Si2CGe (space group P63mc) / DFT (PBE) / unit-cell edge length a 3.465 Å / lattice constant c 11.89 Å
indium (space group I-43m) / DFT (PBE) / unit-cell edge length a 11.74 Å
ordered BaHf0.5Zr0.5O3 (space group P4/mmm), In_Hf center, 1 in 4 / DFT (r2SCAN) / unit-cell edge length a 4.198 Å / lattice constant c 8.396 Å / mean dopant-site bond length (CN = 6) 2.160 Å / volumetric strain based on volume per atom 0.967 %
inverse spinel Mg2TiO4 (space group Imma) / DFT (PBE) / unit-cell edge length a 5.985 Å / lattice parameter b 6.018 Å / lattice constant c 8.541 Å
MgAl2S2Se2 (space group R-3m), Cu substituting for Mg, under -2.4% of biaxial strain in the (0001) plane (on the ordered crystal's own axes), 1 in 4 / PBE+D3(BJ) / unit-cell edge length a 3.694 Å / lattice constant c 37.65 Å / mean dopant-site bond length (CN = 6) 2.461 Å / volumetric strain based on volume per atom -0.422 %
LiCuAl10O16 (space group P2/m) / DFT (PBEsol) / unit-cell edge length a 5.634 Å / lattice parameter b 5.671 Å / lattice constant c 7.951 Å / β (conventional cell) 90.09 °
AlCu (space group R-3m) / DFT (PBEsol) / unit-cell edge length a 2.754 Å / lattice constant c 12.19 Å
Ti3AlC (space group Pm-3m) / DFT (r2SCAN) / unit-cell edge length a 4.170 Å; vs experiment: a = 4.156 Å (powder)
calcite-type cobalt(II) carbonate / DFT (r2SCAN) (remark: not the ground state) / unit-cell edge length a 4.658 Å / lattice constant c 14.76 Å; vs experiment: a = 4.658, c = 14.958 Å (calcite type (cobalticalcite), 299 K, X-ray diffraction)
Fe3Ge (space group Pm-3m) / DFT (PBE) / unit-cell edge length a 3.637 Å / crystallographic density D_x 8.288 g/cm³ / mean NN distance 2.572 Å / shortest interatomic distance 2.572 Å; vs experiment: a = 3.66 Å (cubic L1_2 (ε1))
K2SnBr6 (space group P21/c) / DFT (PBEsol) / unit-cell edge length a 7.383 Å / lattice parameter b 7.579 Å / lattice constant c 12.76 Å / β (conventional cell) 124.9 °; vs experiment: a = 7.435, b = 7.437 Å (single crystal, single-crystal X-ray diffraction, on the paper's own axes)
ScAl3 (space group P4/mmm), Ge substituting for Al (site 1 of 2), under -1.5% of biaxial strain in the (001) plane, 8.33% Ge / DFT (PBE) / unit-cell edge length a 4.044 Å / lattice constant c 4.166 Å / mean dopant-site bond length (CN = 12) 2.896 Å / volumetric strain based on volume per atom 0.822 %
orthorhombic perovskite barium titanium oxide / DFT (PBE) / unit-cell edge length a 3.977 Å / lattice parameter b 5.798 Å / lattice constant c 5.850 Å; vs experiment: a = 3.984, b = 5.674, c = 5.692 Å (diffraction, on the paper's own axes)
Na2Zn2O3 (space group P43212), Cl substituting for O (4-fold site), 1 in 12 / DFT (r2SCAN) / unit-cell edge length a 6.286 Å / lattice constant c 9.630 Å / mean dopant-site bond length (CN = 2) 2.380 Å / volumetric strain based on volume per atom 7.072 %
Cd3SSeTe (space group P3m1) / DFT (r2SCAN) / unit-cell edge length a 4.380 Å / lattice constant c 10.75 Å
Hf4TiSe10 (space group C2/m) / r2SCAN+D3(BJ) / unit-cell edge length a 13.90 Å / lattice parameter b 3.712 Å / lattice constant c 14.24 Å / crystallographic density D_x 7.016 g/cm³ / mean NN distance 2.626 Å / β (conventional cell) 91.81 °
ordered MgS0.75Te0.25 (space group P3m1), I_Te center, 1 in 4 / DFT (PBEsol) / unit-cell edge length a 4.121 Å / lattice constant c 13.58 Å / mean dopant-site bond length (CN = 4) 2.998 Å / volumetric strain based on volume per atom 0.120 %
palladium diselenide (space group Pa-3), S_Se center, 1 in 16 / DFT (PBE) / unit-cell edge length a 6.250 Å / mean dopant-site bond length (CN = 4) 2.503 Å / volumetric strain based on volume per atom -0.862 %
NaTl-type LiZn (space group Fd-3m) / DFT (PBEsol) / unit-cell edge length a 6.062 Å; vs experiment: a = 6.222 Å (NaTl type (B32))
HfZr2CN2 (space group Imm2), Cl substituting for N (site 1 of 2), 10% Cl / DFT (PBE) / unit-cell edge length a 3.300 Å / lattice parameter b 4.652 Å / lattice constant c 9.926 Å / mean dopant-site bond length (CN = 6) 2.547 Å / volumetric strain based on volume per atom 3.265 %
CrMnSb2 (space group Pnnm), Fe_Mn center, 1 in 8 / DFT (r2SCAN) / unit-cell edge length a 5.948 Å / lattice parameter b 7.024 Å / lattice constant c 4.081 Å / mean dopant-site bond length (CN = 8) 2.790 Å / volumetric strain based on volume per atom -0.842 %
RbCu4S3 (space group P4/mmm), La_Rb center, 1 in 4 / DFT (PBE) / unit-cell edge length a 3.892 Å / lattice constant c 9.238 Å / mean dopant-site bond length (CN = 20) 3.559 Å / volumetric strain based on volume per atom -5.561 %
Nb3W (space group Fm-3m) / DFT (PBE) / unit-cell edge length a 6.533 Å / crystallographic density D_x 11.02 g/cm³ / mean NN distance 2.829 Å / shortest interatomic distance 2.829 Å
C2Si (space group P3m1), Ga_C center (site 4 of 4), 2.78% Ga / DFT (r2SCAN) / unit-cell edge length a 2.954 Å / lattice constant c 7.261 Å / mean nearest-neighbor distance d_NN of the dopant site 1.831 Å / volumetric strain based on volume per atom 2.847 %
NbRuAl2 (space group I-4m2), Cu_Ru center, 1 in 8 / DFT (PBEsol) / unit-cell edge length a 3.909 Å / lattice constant c 7.829 Å / mean dopant-site bond length (CN = 12) 2.759 Å / volumetric strain based on volume per atom 0.130 %
ordered Mg0.5Zn0.5O (space group Cm), La_Mg center (site 2 of 3), 1 in 6 / DFT (PBEsol) / unit-cell edge length a 17.10 Å / lattice parameter b 3.348 Å / lattice constant c 5.302 Å / mean dopant-site bond length (CN = 4) 2.253 Å / volumetric strain based on volume per atom 6.632 %
ordered MgZnSi0.5Ge0.5S4 (space group C2/m), Ga_Ge center, 1 in 4 / DFT (r2SCAN) / unit-cell edge length a 12.59 Å / lattice parameter b 7.188 Å / lattice constant c 7.223 Å / mean dopant-site bond length (CN = 6) 2.486 Å / volumetric strain based on volume per atom -0.103 %
CsCl-type MgDy / DFT (PBEsol) / unit-cell edge length a 3.771 Å / crystallographic density D_x 5.785 g/cm³ / mean NN distance 3.266 Å / shortest interatomic distance 3.266 Å; vs experiment: a = 3.786 Å (diffraction)
RuIr (space group R-3m), Co substituting for Ir, 1 in 16 / DFT (PBE) / unit-cell edge length a 2.702 Å / lattice constant c 13.32 Å / mean dopant-site bond length (CN = 12) 2.684 Å / volumetric strain based on volume per atom -0.789 %
CoPtNi, slab cut parallel to the (001) plane, about 13 Å thick ({0001} on the underlying hexagonal axes) / DFT (PBE) / unit-cell edge length a 2.663 Å / lattice parameter b 4.460 Å / mean NN distance 2.534 Å / thickness excluding van der Waals radii 10.58 Å
pyrite-type platinum diantimonide, Ga_Sb center, 1 in 32 / DFT (r2SCAN) / unit-cell edge length a 6.495 Å / mean dopant-site bond length (CN = 4) 2.673 Å / volumetric strain based on volume per atom -0.435 %
ordered Sn0.2Ge0.8Te (space group R3m), I_Te center (site 4 of 5), 20% I / rev-vdW-DF2 / unit-cell edge length a 4.164 Å / lattice constant c 57.47 Å / mean dopant-site bond length (CN = 6) 3.317 Å / volumetric strain based on volume per atom 0.917 %